Calculated properties

DFT (PBE) predicts that a neutral In vacancy (next to 3 As and 1 P) in In3Ga2PAs4 [Cm] (30-atom cell) (remark: doubtful) has a net spin magnetisation per cell of 0.911 μB.
DFT (r2SCAN) gives monoclinic Ta<sub>2</sub>AlLaO<sub>8</sub> [No. 8] an atomic volume of 14 Å^3/atom.
revPBE+D3 predicts that a (110)-oriented film of aluminum arsenide (with a thickness of about 14 Å) has an electron affinity (EA) of 4.3 eV.
DFT (PBEsol) gives nitrogen incorporated on the sulfur sublattice (N<sub>S</sub>) in orthorhombic ordered InSe<sub>0.5</sub>S<sub>0.5</sub> [No. 31] (25% N doping) (remark: doubtful: the k-points may have missed a band edge, or a crossing of bands) a calculated largest energy gap near the Fermi level of 0.380 eV.
rSCAN predicts that trigonal B<sub>6</sub>AsP<sub>2</sub>Sb<sub>3</sub> [No. 157] has a conduction-band effective mass of 0.34 m0.
PBE+D3(BJ) predicts that a neutral Mo vacancy in MoNbS4 [P-6m2] (24-atom cell, from the pure elements) has an E<sub>form</sub> of 6.8 eV.
DFT (PBEsol) predicts that neutral antisite yttrium on the lithium sublattice (Y<sub>Li</sub>) in monoclinic AgYLiP<sub>2</sub> [No. 10] (30 atoms/cell) has an electronic DOS in a window of about ±0.4 eV centered on the Fermi energy of 0.348 states/eV per atom.
DFT (PBEsol) gives Cr substituting for Fe in Fe2CoNi5 [Pmmm] (1 in 8) a ΔE<sub>sub</sub> of 0.6 eV.
PET-OMat-S (machine-learned potential) gives zinc-blende Si<sub>0.5</sub>Ge<sub>0.5</sub> a G<sub>VRH</sub> of 53.19 GPa, a Young's modulus E in the Hill approximation of 128.2 GPa, an elastic tensor component C<sub>11</sub> of 125.0 GPa, an elastic tensor component C<sub>12</sub> of 46.08 GPa, an elastic tensor component C<sub>44</sub> of 64.96 GPa and an isotropic Poisson ratio (VRH) of 0.205.
SevenNet-l3i5 (machine-learned potential) gives the (11-20) surface plane of trigonal ordered Cd<sub>0.5</sub>Hg<sub>0.5</sub>Te [No. 156] (4.6 Å thick) a surface energy of 0.1 J/m2.
DFT (PBEsol) predicts that 3C-silicon carbide [No. 216] has a calculated band-gap energy of 1.3 eV. In experiments on SiC (F-43m), the band gap is 2.3 eV.
DFT (r2SCAN) predicts that layered perovskite VSr<sub>2</sub>O<sub>4</sub> has an atomic volume of 13 Å^3/atom. Experiment gives VSr2O4 (I4/mmm) a volume of 13.22 Å³/atom (diffraction).